Calculated properties

Compound & Space group & Case & Method & Remark & Result & measured \\
\hline
NaSnIBr$_{2}$ & P4/mmm & - & DFT-LDA & - & computed electronic band gap 0.18 eV & - \\
FeNi$_{2}$Cu & R3m & - & EAM (force field) & - & mean atomic volume 11.3 Å³/atom & - \\
Li$_{4}$In$_{3}$GaSe$_{8}$ & R3m & +1% biaxial strain parallel to (0001) & PET-MAD-S 1.6+D3(BJ) (machine-learned potential) & - & mean atomic volume 25.2 Å³/atom & - \\
Fe$_{2}$Pt$_{3}$ & I4/mmm & - & GGA-PBE & doubtful & spin polarization near the Fermi level -36.66 % & - \\
Al$_{2}$BN$_{3}$ & - & two-dimensional structure, in-plane strain: +2%, biaxial & HSE06@PBE & - & electron affinity 1.95 eV & - \\
Rb2PbO3 & Cmc21 & -1% biaxial strain in the (001) plane & GGA-PBE & - & maximum first-shell bond length around oxygen 2.228 Å; relative change in the (001) interplanar spacing 0.387 % & - \\
Mn2Ni4ZnGe & C2/m & - & GGA-PBEsol & - & minimum first-shell coordination distance d$_{min}$ of Mn 2.480 Å; maximum first-shell bond length around manganese 2.648 Å & - \\
LiAgCO3 & P1 & P1 order with 67% unlike pairs & GGA-PBEsol & - & computed electronic band gap 1.89 eV & - \\
MgCdPb$_{2}$O$_{4}$ & P4mm & at p = 4 GPa & rev-vdW-DF2 & - & unit cell dimension a 4.089 Å; lattice parameter c 7.501 Å; density 8.142 g cm⁻³; mean nearest-neighbor separation 2.183 Å; minimum first-shell coordination distance d$_{min}$ of Cd 2.172 Å; maximum first-shell bond length around cadmium 2.172 Å & - \\
Mn & Fm-3m & - & GGA-PBE & doubtful & density 8.437 g cm⁻³; mean nearest-neighbor separation 2.482 Å; unit cell dimension a 3.510 Å; mean Mn-site bond distance (CN = 12) 2.482 Å & Mn (I-43m): density = 7.43 g/cm³ \\
zinc blende Si$_{0.5}$Ge$_{0.5}$ & - & - & optB88-vdW & - & bulk modulus K 71 GPa & - \\
ZrTi$_{3}$NbN$_{5}$ & I4mm & - & LDA (VWN) & - & DOS near E$_{F}$ (about ±0.2 eV) 0.409 states/eV per atom & - \\
ordered W$_{0.25}$Mo$_{0.75}$Te$_{2}$ & Imm2 & at p = 6 GPa & r2SCAN+rVV10 & - & unit cell dimension a 3.461 Å; lattice constant b 26.75 Å; lattice parameter c 5.995 Å; density 8.928 g cm⁻³; mean nearest-neighbor separation 2.694 Å; minimum first-shell coordination distance d$_{min}$ of W 2.696 Å & - \\
Si$_{2}$CGe & P3m1 & - & GGA-PBEsol & - & DOS near E$_{F}$ (about ±0.2 eV) 0.265 states/eV per atom; mean Fermi speed 5.657 10⁵ m/s & - \\
LiBO2 & P21/c & -1% biaxial strain in the (001) plane & GLLB-SC & - & hole effective mass (harmonic mean over directions) 2.072 m₀ & - \\
Hf$_{5}$SiN$_{8}$ & F$\bar{4}$3m & - & GGA-PBEsol & - & bulk modulus K 238 GPa & - \\
CSiO$_{4}$ & P2$_{1}$ & - & LDA+U & - & mean atomic volume 9.1 Å³/atom & - \\
Ba$_{2}$FeNbO$_{6}$ & P4/mmm & - & r²SCAN & - & DOS near E$_{F}$ (about ±0.2 eV) 0.135 states/eV per atom; spin polarization near the Fermi level -49.23 %; largest atomic spin magnetic moment 3.935 μB & - \\
MgNbO$_{3}$ & Pm$\bar{3}$m & - & GGA-PBE & - & density 4.310 g cm⁻³; mean nearest-neighbor separation 2.162 Å; unit cell dimension a 3.993 Å; mean Nb-site bond distance (CN = 6) 1.996 Å & - \\
Sc$_{4}$AlInN$_{6}$ & Pm & - & GGA-PBEsol & - & min. optical phonon freq. at Γ (imag. as negative) 135.7 cm^-1 & - \\
CSi$_{2}$ & Imma & at p = 3 GPa & PET-OMAD-S (machine-learned potential) & - & mean atomic volume 12.0 Å³/atom & - \\
dhcp Al & - & at p = 1.5 GPa & GGA-PBEsol & - & min. optical phonon freq. at Γ (imag. as negative) 86.48 cm^-1 & - \\
24R-SiC & R3m & - & GGA-PBE & - & unit cell dimension a 3.095 Å; lattice parameter c 60.73 Å; density 3.171 g cm⁻³; mean nearest-neighbor separation 1.895 Å; minimum first-shell coordination distance d$_{min}$ of C 1.894 Å; maximum first-shell bond length around carbon 1.903 Å & a = 3.073, c = 52.78 Å (21R, 300 K); SiC (4H, P63mc): density = 3.21 g/cm³ \\
BaSrPdO$_{3}$ & Imm2 & at p = 6 GPa & HSE06@PBE & - & computed E$_{g}$^dir 2.508 eV & - \\
Ge$_{2}$SnN$_{4}$ & R3m & - & PET-OMat-S (machine-learned potential) & - & G$_{VRH}$ 122.0 GPa; Young's modulus (Voigt–Reuss–Hill average) 300.2 GPa; elastic stiffness c11 379.1 GPa; elastic stiffness c12 107.9 GPa; elastic stiffness c13 75.37 GPa; elastic stiffness c33 394.2 GPa & - \\
Fe$_{4}$N & Pm$\bar{3}$m & +1% uniaxial strain parallel to [001] & GGA-PBEsol & doubtful & mean atomic volume 10.2 Å³/atom & unstrained Fe4N (P-43m): volume = 10.89 Å³/atom (diffraction) \\
Ba4P2FCl & C2/m & +0.5% biaxial strain in the (010) plane & GGA-PBEsol & - & mean atomic volume 31.8 Å³/atom & - \\
Au$_{5}$HI$_{4}$ & I4/mmm & - & DFT-LDA & - & mean atomic volume 28.6 Å³/atom & - \\
RhIrO$_{4}$ & Cmmm & +1% biaxial strain parallel to (100) & GGA-PBE & - & DOS near E$_{F}$ (about ±0.2 eV) 0.553 states/eV per atom; elastic strain energy 3.784 meV atom⁻¹; ⟨σ$_{∥}$⟩ (tension positive) 5.731 GPa & - \\
ordered Cd$_{0.2}$Hg$_{0.8}$Se & Imm2 & - & PBE0 & - & computed E$_{g}$^dir 0.585 eV & - \\
NaCd$_{2}$ & Fd$\bar{3}$m & - & SevenNet-l3i5 (machine-learned potential) & - & formation energy -0.15 eV/atom & NaCd2 (γ): formation enthalpy = -35 kJ/mol \\
Sr3HfVO7 & I4mm & - & GGA-PBEsol & - & total magnetic moment per atom 0.06 Bohr magnetons per atom & - \\